At the HSE level, raspite (PbWO4) (P21/c) shows a calculated minimum direct band gap of 3.636 eV. Experiment gives it an optical gap of 3.75 eV (6 K, exciton band from reflectance with Kramers-Kronig analysis). At the r²SCAN level, TiSn3S8 (No. 166) shows a calculated minimum direct band gap of 0.873 eV. According to GW (G0W0@PBE), cubic BaTiO3 (Pm-3m) (-1.5% biaxial strain in the (110) plane) has a calculated minimum direct band gap of 3.071 eV. Measurements on unstrained BaTiO3 (Pm-3m) find a band gap of 3.41 eV (thermal gap from high-temperature equilibrium conductivity (above 600 C), conductivity minimum vs PO2). According to GGA-PBEsol, Pb2ScNbO6 (No. 38) (+0.5% uniaxial strain along [100]) has a calculated minimum direct band gap of 2.677 eV. As measured, unstrained Pb2ScNbO6 (alloy, Pm-3m) has a band gap of 3.2 eV (optical absorption edge).